HSE06@PBE predicts that gamma-In2S3 in P-3m1 has a computed lowest direct bandgap of 1.854 eV. In experiments on In2S3 (β, I41/amd), the smallest direct gap is 2.03 eV (300 K, optical). DFT (LDA) gives beta-magnesium dihydride in Pa-3, no. 205 a computed lowest direct bandgap of 3.050 eV. PBEsol+D3(BJ) predicts that InGa2AlP4 in P-4m2, no. 115 has a computed lowest direct bandgap of 1.339 eV. GW (G0W0 from PBE) gives cubic aluminium arsenide (-2.4% uniaxial strain along [001]) a computed lowest direct bandgap of 2.678 eV. Measurements on unstrained AlAs (F-43m) find a smallest direct gap of 3.0 eV (298 K). DFT-PBEsol predicts that a sheet of Sn2SSe has a computed lowest direct bandgap of 1.031 eV. revPBE predicts that ZrTeO4 in Cmmm, no. 65 has a computed lowest direct bandgap of 1.759 eV. DFT (LDA) predicts that MgCdSe2 in P3m1, no. 156 (on the lattice of MgZnSe2) has a computed lowest direct bandgap of 1.559 eV. HSE06@PBE predicts that zinc telluride (ZnTe) in P63mc, no. 186 has a computed lowest direct bandgap of 2.260 eV. In experiments on ZnTe (F-43m), the band gap is 2.39 eV (2 K). PBE0@PBE gives Rb2GeS3 in C2/m, no. 12 a computed lowest direct bandgap of 4.113 eV. HSE06+D3(BJ) predicts that KScTi2O6 in Amm2 has a computed lowest direct bandgap of 4.655 eV. DFT-HSE06 gives Rb2LiSbI6 in Fm-3m, no. 225 a computed lowest direct bandgap of 2.755 eV. PBE0 gives ScGe2SbTe5 in P3m1, no. 156 a computed lowest direct bandgap of 1.276 eV.